First-principles data

1. cubic MoTc₂Ge (space group Fm3̄m, No. 225), at: X: r2SCAN, harmonic r2SCAN wavenumber of the lowest Γ-point optical phonon (negative when imaginary) 136 cm⁻¹, r2SCAN frequency of the highest-lying Γ phonon before the LO-TO correction 250 cm⁻¹, r2SCAN minimum phonon frequency ω_min over cell-doubling modes (< 0 if imaginary) 58 cm⁻¹, largest imaginary phonon frequency (r2SCAN, given as negative, 0 if none) 0 cm⁻¹, highest phonon frequency calculated with r2SCAN 274 cm⁻¹, centre of gravity of the r²SCAN vibrational density of states 169 cm⁻¹
2. KCaBe4As4 (space group Cmmm): r²SCAN spectral width of the transparent region above the lowest plasmon frequency 1.36 eV, bandwidth of hyperbolic dispersion 1.36 eV, CIE 1976 a,b chroma 14, CIELAB lightness 48, CIELAB a* -4, colour coordinate b* -13
3. orthorhombic Mg₂ZnGa₂ (space group Fdd2, No. 43): GGA-PBEsol calculated bandgap 0.00 eV
4. CsLuO2 (space group I-42d), gap: HSE06, wavelength: 589, thickness: 500: an independent-particle absorption spectrum (r2SCAN, shifted to HSE06's gap) calculated absorption onset relative to the band gap 1.04 eV, spread in the absorption edge across light polarizations 0.14 eV, α at λ = 589 nm 0.00 per μm, maximum theoretical power conversion efficiency (PCE) of a solar absorber layer 500 nm thick 0.0 %, n at 589 nm 1.81, Δn(589 nm) 0.019
5. trigonal BaZnTh₂N₄ (space group P3̄m1, No. 164): r2SCAN+rVV10 (remark: without LO-TO splitting) maximum zone-center phonon frequency (no LO-TO splitting) 782 cm⁻¹
6. tetragonal NaLi(N₃)₂ (space group P4̄, No. 81): r²SCAN calculated density 1.76 g/cm3, energy relative to competing phases 74 meV atom⁻¹, energy of cohesion 4.02 eV per atom
7. orthorhombic GaSnO(BO₃) (space group Pnma, No. 62): r2SCAN+rVV10 calculated density 5.10 g/cm3, energy relative to competing phases 44 meV atom⁻¹, energy of cohesion 5.56 eV per atom
8. monoclinic Zr₄PSI₄ (space group P2/m, No. 10): LDA V/N 24.8 Å³ per atom
9. trigonal TlGe₃TeI₅ (space group P3m1, No. 156): r²SCAN E_f -0.27 eV per atom
10. rock salt NaBr (space group Fm3̄m, No. 225): r2SCAN+rVV10 E_f -1.80 eV per atom [experiment: formation enthalpy -361 kJ/mol (compiled standard enthalpy)]
11. tetragonal Hg₂ZrF₈ (space group I4̄2m, No. 121): r²SCAN V/N 14.2 Å³ per atom
12. rhombohedral PtCdIn (space group R3̄m, No. 166): r²SCAN V/N 21.8 Å³ per atom